Calculated properties

| formula | symmetry | system | expt. | method | remark | result |
|---|---|---|---|---|---|---|
| ZrV5CN5 | P3m1 | on the lattice of ZrNb5CN5 | - | PBEsol | - | D(E) averaged from about 0.4 eV below to about 0.4 eV above E_F 0.589 states/eV per atom |
| CsCl-type CoSi | Pm-3m | ε_biax = +1.2% in the (111) plane | unstrained CoSi (P213): highest zone-centre phonon = 420 cm⁻¹ (single crystal, infrared reflectivity) | PET-OMat-S (machine-learned potential) | without LO-TO splitting | maximum zone-center phonon frequency (no LO-TO splitting) 288 1/cm |
| monoclinic Sn5Si7 | Cm | +2% equibiaxial strain in (001), other strain components zero | - | r2SCAN+SOC | - | D(E) averaged from about 0.4 eV below to about 0.4 eV above E_F 0.056 states/eV per atom |
| monoclinic Ho2VFeO6 | P2_1/c | - | - | PBE+U | - | average volume per atom 11.5 A^3/atom |
| SrFe2HfO6 | R32 | - | - | WC | not the ground state | D(E) averaged from about 0.2 eV below to about 0.2 eV above E_F 0.554 states/eV per atom; DOS spin polarization near E_F -38.78 %; maximum local spin moment 2.970 μB |
| monoclinic Mo7Ag | C2/m | ε_biax = -1% in the (001) plane | - | PET-OMat-S (machine-learned potential) | - | average volume per atom 15.8 A^3/atom |
| trigonal ordered WS0.5Se1.5 | P3m1 | - | - | HSE06@PBE | - | calculated minimum vertical band gap 1.861 eV |
| tetragonal ordered W0.5Mo0.5O3 | P4/n | ε_biax = -1.2% in the (001) plane | - | PBEsol | - | lattice strain perpendicular to the (001) planes 0.491 % |
| hexagonal BaCuBi | P6_3/mmc | P = 1 GPa | - | BLYP | - | calculated band gap 0.00 eV |
| tetragonal Ag2HgSnSe4 | I-42m | - | - | MACE-MPA-0 (machine-learned potential) | without LO-TO splitting | maximum zone-center phonon frequency (no LO-TO splitting) 192 1/cm |
| trigonal PbCdSSe | P3m1 | - | - | PBEsol | - | calculated band gap 1.00 eV |
| cubic HfO2 | - | - | HfO2 (monoclinic, P21/c): smallest direct gap = 5.61 eV (powder, 300 K, diffuse reflectance) | GW (G0W0 from PBE) | - | calculated minimum vertical band gap 5.305 eV |
| Ge4NH4Br | - | freestanding sheet | - | revPBE | doubtful | ionization potential (IP) 4.49 eV |
| rock salt ScS | - | ε_biax = +4.5% in the (111) plane | unstrained ScS (Fm-3m): band gap = 0 eV (a metal, no gap) | r²SCAN | - | calculated band gap 0.00 eV |
| rhombohedral Li7NbO6 | R3 | +2% equibiaxial strain in (0001), other strain components zero | - | HSE06@PBE | - | calculated band gap 5.76 eV |
| orthorhombic ordered Hg0.4Zn0.6Se0.2Te0.8 | Imm2 | ε_biax = -1.5% in the (001) plane | - | LDA | - | lattice parameter along the a axis 4.240 Å; cell parameter along the b axis 4.258 Å; cell parameter along the c axis 31.11 Å; ρ 7.017 g/cm3; mean nearest-neighbour distance 2.604 Å; smallest first-neighbour distance of zinc 2.461 Å |